With PBE+rVV10L, we obtain for the (0001) face of C40 NbGe$_{2}$ (9.1 Å slab) a work function Φ of 4.3 eV. Calculations on the point defect V$_\text{Sc}^{×}$ in trigonal scandium indium aluminum nitride ScInAlN$_{3}$ in P3m1 (calculated in a cell of 24 atoms) with DFT (PBE) (remark: doubtful: the moment doesn't fit the electron count, so bands are partly filled on this k-mesh) yield a theoretical largest spacing between adjacent energy levels near the Fermi level of 1.642 eV and a theoretical ε(lowest unoccupied) − ε(highest occupied) of 0.000 eV. Calculations on trigonal cadmium manganese sulfide Cd$_{2}$MnS$_{3}$ in P3m1 with DFT (PBE) (remark: not the ground state) yield a B$_{0}$ of 55 GPa. With PBE+D3(BJ), we obtain for the (100) face of cassiterite (SnO$_{2}$) (4.8 Å slab) an ionization potential of 8.1 eV. As measured, SnO2 (rutile, P42/mnm) has an ionisation energy of 8.5 eV. With revPBE, we obtain for the (11-20) face of hexagonal intermetallic TiRh in P-6m2 (10.0 Å slab) (remark: doubtful: it includes the strain energy of another functional's geometry) an E$_{surf}$ of 1.5 J/m2. Calculations on the point defect Ga$_\text{Si}$ in rhombohedral ZnSiN$_{2}$ in R3m (at a (0001) biaxial strain of -1.6% (ordered structure's axes), site fraction 1/7) with DFT (PBE) yield a theoretical largest spacing between adjacent energy levels near the Fermi level of 0.883 eV and a theoretical ε(lowest unoccupied) − ε(highest occupied) of 0.000 eV. With r2SCAN+rVV10, we obtain for monoclinic titanium tin sulfide TiSnS$_{4}$ in C2/m an electronic density of states near the Fermi level (within about 0.4 eV) of 0.138 states/eV per atom. With DFT (PBE), we obtain for the (11-20) face of rhombohedral titanium tantalum carbide TiTaC$_{2}$ in R-3m (7.7 Å slab) an electronic density of states near the Fermi level (within about 0.2 eV) of 0.357 states/eV per atom. With DFT (PBE), we obtain for monoclinic ordered Hf$_{0.5}$Ti$_{0.5}$O$_{2}$ in P2$_{1}$/m an atomic volume of 12 Å³ per atom. With PET-OMat-S (machine-learned potential), we obtain for the point defect V$_\text{N}^{×}$ (site 8 of 8) in monoclinic ordered Sn$_{1.5}$Ge$_{0.5}$SiN$_{4}$ in Pm (28-atom supercell, elemental reference states) a formation energy of 0.6 eV. With PET-OMat-S (machine-learned potential), we obtain for the point defect Sn$_\text{Bi}$ in rhombohedral sodium bismuth telluride NaBiTe$_{2}$ in R-3m (1 in every 7 substituted) an energy of substitution of 0.2 eV. With DFT (PBE), we obtain for the (11-20) face of trigonal lanthanum lutetium oxide LaLuO$_{3}$ in P3m1 (5.6 Å slab) an ionization potential of 4.1 eV. Calculations on a neutral Li interstitial in w-BN in P63mc (under +1.5% of biaxial strain in the (0001) plane, 48-atom cell) with DFT-LDA yield a theoretical largest spacing between adjacent energy levels near the Fermi level of 5.005 eV and a theoretical ε(lowest unoccupied) − ε(highest occupied) of 0.000 eV. Experiment gives undoped BN (phase not stated) a band gap of 5.8 eV (298 K). Calculations on the point defect V$_\text{Si}^{×}$ (next to 4 Ni, 2 Pt and 2 Si) in monoclinic ordered PtNiGe$_{0.5}$Si$_{1.5}$ in Pm (32-atom supercell, elemental reference states) with DFT (PBEsol) yield a formation energy of 1.8 eV. Calculations on a nanosheet of α-PtO$_{2}$ in P-3m1 (2 layers thick) with r2SCAN meta-GGA yield an E$_{vac}$ − E$_{CBM}$ of 5.5 eV. With DFT (PBE), we obtain for monoclinic ordered Na$_{0.5}$Li$_{0.5}$Ta$_{0.5}$Nb$_{0.5}$O$_{3}$ in C2 (remark: doubtful) an electron effective mass of 3.21 m0. With DFT (PBE), we obtain for the (001) face of bunsenite (NiO) (6.3 Å slab) (remark: not the ground state) a work function Φ of 4.4 eV. As measured, NiO (NaCl type, Fm-3m) has a work function of 5.55 eV. With DFT-LDA, we obtain for NiAs-type CrSb (remark: doubtful: a reported test of magnetic order or of stability may not show what is said of it) a magnetic moment per atom of 1.4 μB per atom. Calculations on the point defect V$_\text{Al}^{×}$ in Al (36-atom supercell, elemental reference states) with DFT (PBEsol) yield a formation energy of 0.7 eV. In experiments on Al (Fm-3m), the vacancy formation energy is 0.65 eV (mono-vacancy, from two-vacancy-type analysis of diffusion and concentration data). Calculations on tetragonal ordered Na$_{0.5}$Li$_{0.5}$Cl in P4/mmm with DFT (PBE) yield a largest normal-mode wavenumber at the simulation cell's Brillouin-zone center of 231.4 1/cm. With r2SCAN meta-GGA, we obtain for a thin (100)-oriented layer of intermetallic AgIn (thickness: approx. 7 Å, indexing: ordered cell, substitution: Ga for outermost In) an electronic density of states near the Fermi level (within about 0.2 eV) of 0.342 states/eV per atom. Calculations on monoclinic Mg$_{2}$CdZnS$_{3}$O in Pm with DFT (PBEsol) yield an atomic volume of 20 Å³ per atom. With r2SCAN meta-GGA, we obtain for tetrataenite (NiFe) a magnetic moment per atom of 1.7 μB per atom. Experiment gives Fe0.5Ni0.5 (alloy, Fm-3m) a saturation moment per atom of 1.69 μB (experimental value quoted from Swartzendruber et al.). With MACE-MPA-0 (machine-learned potential), we obtain for the point defect V$_\text{C}^{×}$ in dolomite (CaMgC$_{2}$O$_{6}$) (40-atom supercell, elemental reference states) a formation energy of 9.5 eV.